First-principles data

Cs2AgAuTe2 (P-6m2, No. 187) | LDA+SOC (remark: without LO-TO splitting) | ω_max(Γ) 157 1/cm
RuPtAl2 (P4/mmm, No. 123) | PET-OMat-S (machine-learned potential) (remark: without LO-TO splitting) | ω_max(Γ) 321 1/cm
C12H12CrO6 (R3, No. 146), under an applied pressure of 1.5 GPa | PET-OMAD-S+D3(BJ) (machine-learned potential) (remark: without LO-TO splitting) | ω_max(Γ) 3118 1/cm
hexagonal zinc sulphide, -3% biaxial strain parallel to (11-20) | CHGNet 0.3.0 (machine-learned potential) (remark: without LO-TO splitting) | ω_max(Γ) 314 1/cm; vs experimental value: unstrained ZnS (F-43m): highest zone-centre phonon 278 cm⁻¹ (at 16 K, by Raman scattering)
ScCoC2 (Amm2) | r2SCAN (remark: without LO-TO splitting) | ω_max(Γ) 1367 1/cm
Nb2Au (I4/mcm) | PBEsol (remark: without LO-TO splitting) | ω_max(Γ) 266 1/cm
NaYSSe (R3m) | PBEsol (remark: without LO-TO splitting) | ω_max(Γ) 258 1/cm
SrPd2In (Pmmn) | SevenNet-l3i5 (machine-learned potential) (remark: without LO-TO splitting) | ω_max(Γ) 186 1/cm
AgBSi4N4 (P-43m, No. 215) | r2SCAN (remark: without LO-TO splitting) | ω_max(Γ) 1255 1/cm
LiBa4TaNb2O12 (I4/mmm, No. 139) | MACE-MPA-0 (machine-learned potential) (remark: without LO-TO splitting) | ω_max(Γ) 741 1/cm
Hf3V3GeSi2 (P-62m) | PBEsol (remark: without LO-TO splitting) | ω_max(Γ) 364 1/cm
Ga2BN3 (Imm2), at 7.5 GPa | PBEsol (remark: without LO-TO splitting) | ω_max(Γ) 950 1/cm